Calculated properties

* GaPdFeMn (F-43m, No. 216): HSE06 hybrid DFT (remark: doubtful) cell volume per atom 14.5 Å3/atom
* Mo2ZrO8 (C2/c, No. 15), uniaxially strained by +1% along [100]: DFT (PBEsol) cell volume per atom 12.9 Å3/atom [experiment: unstrained Mo2ZrO8 (C2/c): volume 13.00 Å³/atom (diffraction)]